Simulation summary

## intermetallic CoPtCu2 (P4mm, No. 99)
EAM (force field) results
atomic volume: 12 A^3/atom

## intermetallic ScZrZn2 (Fm-3m, No. 225)
PET-MAD-S 1.6 (machine-learned potential) results
atomic volume: 19 A^3/atom

## intermetallic Ru2PtGa3 (P4/mmm, No. 123)
DFT (PBEsol) results
atomic volume: 14 A^3/atom

## WC-type VN (P-6m2)
DFT (r2SCAN) results
atomic volume: 8 A^3/atom
measured: VN (Fm-3m): volume 8.77 Å³/atom (diffraction)